Simulation summary

Calculations on Ti-site Mg (Mg_{Ti}) in TiRh7 (space group Fm-3m) (1 in every 4 substituted) with PET-OMat-S (machine-learned potential) yield a substitution energy of 1.3 eV. With r2SCAN+rVV10, we obtain for Zr5Ag (space group P4/mmm) a density of states within about 0.4 eV of the Fermi level of 1.020 states/eV per atom. Calculations on a neutral B interstitial in Ta4Nb2C3 (space group P3m1) (36-atom cell) with HISS yield a density of states within about 0.4 eV of the Fermi level of 0.208 states/eV per atom. With DFT (PBEsol), we obtain for Rb8Pt2AsP3 (space group Cm) a formation energy of -0.3 eV per atom. Experiment gives H2Ti6O13 (C2/m) a = 14.67, b = 3.745, c = 9.259 Å (295 K, neutron powder diffraction, on the paper's own axes). With r2SCAN meta-GGA, we obtain for H2Ti6O13 (space group C2/m) a lattice constant a of 14.73 Å, a lattice constant b of 3.731 Å and a lattice constant c of 9.312 Å. With HSE06 hybrid DFT, we obtain for AgCu3In (space group P-1) a density of states within about 0.4 eV of the Fermi level of 0.234 states/eV per atom. Calculations on Zn substituting for Ta in wolframite-type GaTaO4 (space group P2/c) (1 in 4) with r2SCAN+rVV10 yield a substitution energy of 11.4 eV. Calculations on Hf-site Ta (Ta_{Hf}) in ordered Hf0.5Zr0.5O2 (space group P-4m2) (biaxial ε∥ = +1.2% on (001), 12.5% Ta) with DFT (PBEsol) yield a calculated widest gap near the Fermi level of 3.662 eV and a calculated gap between filled and empty levels of 0.000 eV. Calculations on a neutral vacancy on the Ca sublattice (V_{Ca}) in Ca2Rh3As (space group R-3m) (24-atom simulation cell, with respect to the elemental phases) with SOGGA (remark: doubtful: it includes the strain energy of another functional's geometry) yield a formation energy of 2.7 eV. With HSE06 hybrid DFT, we obtain for ZrIr2Si(001) surface (space group Cmcm) (10.3 Å thick) a density of states within about 0.2 eV of the Fermi level of 0.447 states/eV per atom. With rev-vdW-DF2, we obtain for W2ReS6 (space group Cm) a volume of 18 Å³ per atom. Experiment gives Fe2B (I4/mcm) a work function of 3.3 eV. With MS2, we obtain for the (101) surface of tetragonal Fe2B (space group I4/mcm) (4.8 Å film) a work function of 4.3 eV. Calculations on Ni3Ag6Sb2 (space group C2/m) with AM05 (remark: doubtful: it includes the strain energy of another functional's geometry) yield a formation energy of 0.1 eV per atom. Calculations on a (110) film of ScNi (about 9 Å thick, with Pd for the outermost Ni) with vdW-DF-C09 yield a work function of 3.4 eV. With r2SCAN meta-GGA, we obtain for a neutral Ni-on-Co antisite defect (Ni_{Co}) (next to 5 Co, 3 Ge, 3 Ni and 2 Si) in Co3NiSiGe (space group Pmn2_1) (24-atom simulation cell, with respect to the elemental phases) a formation energy of -0.2 eV. With HSE06 hybrid DFT, we obtain for SrHfIr2Al (space group I-4m2) a density of states within about 0.4 eV of the Fermi level of 0.416 states/eV per atom.